Simulation summary

Compound  Symmetry  System  Method  Result  experiment
AlNaTe₂  Amm2, No. 38  at the lattice parameters of AgAlTe₂  r2SCAN+rVV10  calculated band gap 0.00 eV  -
NiCuV  Imm2, No. 44  -  DFT (PBE)  formation energy -0.08 eV/atom  -
h-BN  P63/mmc  +2% biaxial strain in the (0001) plane  rev-vdW-DF2  half-trace of the in-plane stress tensor (compression negative) 19.59 GPa  -
NbInO₄  C2/m, No. 12  -  DFT-LDA  atomic volume 14.1 Å³ per atom  NbInO4 (P2/c): volume 11.96 Å³/atom (diffraction)